First-principles data

We ran rVV10 on PbCl$_{4}$ (space group C2/c) (at 4.5 gigapascals) and found that its theoretical band gap is 0.92 eV. We ran LDA on KCuS (space group Cmcm) and found that its theoretical band gap is 0.35 eV. When Ti2CuPd5 (space group I4/mmm) (-3.6% biaxial strain in the (001) plane) is calculated with TASK, the net moment is 0.16 μB per atom. We ran optB88-vdW on HfZrGe$_{2}$As$_{2}$ (space group P4mm) (remark: doubtful) and found that its density of states within about 0.2 eV of the Fermi level is 0.390 states/eV per atom. When GdSiO (space group C2/m) is calculated with r2SCAN, the volume is 17.8 Å³ per atom. We ran LDA on TaVTi$_{4}$Ga$_{2}$ (space group I4/mmm) (ε$_{biax}$ = +2% in the (001) plane) and found that its net moment is 0.16 μB per atom. When MgCd$_{2}$HgS$_{4}$ (space group Pm) (+2.4% axial strain along [001] at fixed cross-section) is calculated with HSE06, the theoretical smallest direct gap is 2.037 eV. When Li$_{2}$YGaTe$_{4}$ (space group I$\bar{4}$) is calculated with LDA (remark: doubtful), the hole mass (harmonic mean over directions) is 2.150 m_e. When Y4SbS3 (space group Cmmm) is calculated with rSCAN, the density of states within about 0.2 eV of the Fermi level is 0.369 states/eV per atom. We ran SevenNet-0 (machine-learned potential) on Mn3Ir (space group Pm-3n) (remark: not the ground state) and found that its longitudinal speed of sound in a polycrystal is 3.452 km/s, its transverse speed of sound in a polycrystal is 2.154 km/s and its elastic Debye temperature is 298.6 K. We ran PBEsol on ZrTiHfN$_{3}$ (space group Imm2) (in the unit cell of ZrTiNbN$_{3}$) and found that its mean distance to the nearest neighbour is 2.162 Å and its mean distance from the Hf site to its 6 nearest neighbours is 2.194 Å. We ran LDA on Sc$_{2}$Te$_{3}$ (space group C2/c) (at 4 gigapascals) and found that its density of states within about 0.2 eV of the Fermi level is 0.107 states/eV per atom. We ran DD-RSH-CAM+SOC on CaLaAsTe (space group R3m) (in the unit cell of CaLaAsSe) and found that its theoretical band gap is 0.80 eV. We ran PBEsol on SrCu (space group R$\bar{3}$m) and found that its resistivity times mean free path, ρλ (along c) is 19.23 10⁻¹⁶ Ω m². When ZnLaNi$_{2}$As$_{2}$ (space group P$\bar{3}$m1) is calculated with HSE06 (remark: without LO-TO splitting), the top optical phonon is 207 cm⁻¹. When Pt$_{2}$CuGa (space group Pmmm) is calculated with TM, the density of states within about 0.2 eV of the Fermi level is 0.256 states/eV per atom and the mean Fermi velocity is 8.460 10⁵ m/s. We ran DD-r2SCANH on YAgSn$_{2}$S$_{4}$ (space group P2/m) (+2% axial strain along [001] at fixed cross-section) and found that its theoretical smallest direct gap is 1.534 eV. We ran r2SCAN on ZnSc$_{3}$Ru$_{2}$ (space group P4/mmm) and found that its resistivity at 300 K is 11.3 μΩ cm. We ran PET-MAD-S 1.6 (machine-learned potential) on ordered Mg$_{0.8}$Zn$_{0.2}$O (space group C2/m) (remark: without LO-TO splitting) and found that its top optical phonon is 591 cm⁻¹. When Zr$_{3}$Te$_{3}$SSe$_{2}$ (space group Cm) is calculated with rVV10, the volume is 28.8 Å³ per atom. When GaP (P63mc) is measured, the band gap is 2.19 eV (nanostructure, film, 10 K, photoluminescence excitation). When wurtzite GaP (space group P6$_{3}$mc) (ε$_{biax}$ = -0.75% in the (10$\bar{1}$0) plane) is calculated with PBEsol, the theoretical band gap is 1.22 eV. When SrPt$_{2}$Hg$_{3}$ (space group P6/mmm) is calculated with SevenNet-l3i5 (machine-learned potential), the elastic constant C44 is 27.85 GPa, the Poisson's ratio (Hill average) is 0.378, the longitudinal speed of sound in a polycrystal is 2.860 km/s, the transverse speed of sound in a polycrystal is 1.265 km/s and the elastic Debye temperature is 149.1 K. We ran r2SCAN+SOC on Ta3NbPt (space group Cm) (remark: doubtful: it includes the strain energy of another functional's geometry) and found that its energy of mixing from Nb4Pt and Ta4Pt in the C2/m structure is 7.082 meV/atom. We ran r2SCAN on HfNi$_{2}$Ga (space group Fm$\bar{3}$m) (in the unit cell of TiNi$_{2}$Ga) and found that its theoretical band gap is 0.00 eV. Experiment gives ScCo2Sn (Fm-3m) at ambient pressure an ordered moment of 0.55 μB (for Co, magnetization at 5 K). When Heusler ScCo$_{2}$Sn (at 20 gigapascals) is calculated with optB88-vdW+SOC, the density of states within about 0.2 eV of the Fermi level is 0.395 states/eV per atom, the largest spin moment on one atom is 0.574 μB and the largest orbital moment on one atom, in size is 0.023 μB. We ran MVS on SrInAs (space group P3m1) and found that its theoretical smallest direct gap is 0.894 eV. When AlAuCaSi2 (space group I-4m2) is calculated with PBEsol, the volume is 18.4 Å³ per atom. We ran PBEsol on NaAlSTe (space group I212121) and found that its mean electronic relative permittivity is 5.215 and its long-wavelength refractive index (mean over directions) is 2.284. We ran HSE06 on ScAgSiSn (space group Pmmm) and found that its lowest optical phonon at the zone centre (negative if imaginary) is 41.90 cm⁻¹. When SrPdNiZn (space group R3m) is calculated with PBEsol, the energy of formation is -0.29 eV per atom. When CdI2-type SiS2 (space group P-3m1) (-1% uniaxial strain along [11-20]) is calculated with optB88-vdW, the lowest optical phonon at the zone centre (negative if imaginary) is 224.5 cm⁻¹. When BaCuZnGa (space group R3m) is calculated with HSE06, the volume is 24.3 Å³ per atom.